Benchmark for SrSe (Fm-3m)

Volume
- calculated, PET-OMat-S (machine-learned potential): 31.32 Å³/atom
- calculated, DFT (r2SCAN): 30.85 Å³/atom
- calculated, DFT-LDA: 28.86 Å³/atom
- experiment: 30.23 Å³/atom (diffraction)

Direct gap
- calculated, DFT (PBEsol): 2.56 eV
- calculated, DFT-LDA: 2.48 eV
- calculated, HSE06@PBE: 3.65 eV
- calculated, PBE+D3(BJ): 2.66 eV
- calculated, DFT (r2SCAN): 3.27 eV
- calculated, GW (G₀W₀@PBE): 4.02 eV
- experiment: 4.47 eV (smallest direct gap, NaCl type, single crystal, 2 K, direct gap at X point)
- experiment: 4.47 eV (smallest direct gap, single crystal, optical spectra)

Density
- calculated, DFT-LDA: 4.793 g/cm³
- experiment: 4.54 g/cm³
- experiment: 4.53 g/cm³ (rock-salt, calculated density)

Lattice constant a
- calculated, DFT-LDA: 6.135 Å
- experiment: 6.23 Å (cF8)
- experiment: 6.226 Å (B1)
- experiment: 6.232 Å (NaCl type)
- experiment: 6.246 Å (rock salt)

Band gap
- calculated, HSE06@PBE: 3.01 eV
- calculated, PBE+D3(BJ): 2.07 eV
- calculated, DFT (r2SCAN): 2.69 eV
- calculated, DFT-LDA: 1.88 eV
- calculated, DFT (PBEsol): 1.97 eV
- calculated, GW (G₀W₀@PBE): 3.38 eV
- experiment: 3.73 eV (optical gap, NaCl type, 300 K, absorption edge)
- experiment: 3.81 eV (single crystal, optical spectra)

Electronic dielectric constant
- calculated, PBE+D3(BJ): 5.364
- calculated, DFT-LDA: 5.564
- experiment: 4.8 (rock-salt)
- experiment: 4.24